Q: What does BLYP give for the Y-Hg compound YHg (Pm-3m, #221)?
A: The average volume per atom is 26 Å^3/atom.
When it is measured, the volume is 24.96 Å³/atom (diffraction).

Q: What does GGA-PBEsol give for YLuP2O8 (I-4m2)?
A: The speed of sound (longitudinal, polycrystalline) is 6.703 km/s, the polycrystalline shear wave velocity is 3.547 km/s and the Debye temperature from elastic wave velocities is 520.6 K.